K2LaClF4 (P4/mmm) by PBEsol, at 300 K with vibrations -> PBEsol volume at 300 K including vibrational effects 20.07 A^3/atom
Li2Mg5Hf10N16 (R-3m), wavelength: 633, thickness: 10 by r²SCAN, for the best-conducting or the mean polarisation -> lowest plasmon energy for the electric field along the most conductive direction or averaged over directions 1.36 eV
Mg2B (Pnma) by DFT-PBEsol -> enthalpy of formation 0.39 eV atom⁻¹
KNaNiP (P21/m) by r²SCAN+rVV10 (remark: the magnetic order is undecided) -> magnetic moment 0.00 μB/atom
PbSe2 (I4/mcm) by r²SCAN with spin-orbit coupling -> signed inversion gap at the r2SCAN level (positive if normal, negative if inverted) 0.94 eV
molybdomenite (PbSeO3) by r²SCAN, of the electrons alone, at long wavelengths -> Δn 0.118, RI 2.106 [experimental value: refractive index = 2.14 (mineral optics)]
NaMg2GeN2 (P21/m) by r²SCAN+rVV10 -> density 3.14 g cm⁻³, E_hull (compound itself excluded from the hull) 297 meV atom⁻¹, cohesive energy 3.47 eV atom⁻¹, D(E_F) 0.08 per eV per atom
NaAlO2 (P4/nmm) by DFT (r2SCAN) -> density 2.84 g cm⁻³, E_hull (compound itself excluded from the hull) 263 meV atom⁻¹, cohesive energy 5.14 eV atom⁻¹ [experimental value: NaAlO2 (β, Pna21): density = 2.74 g/cm³]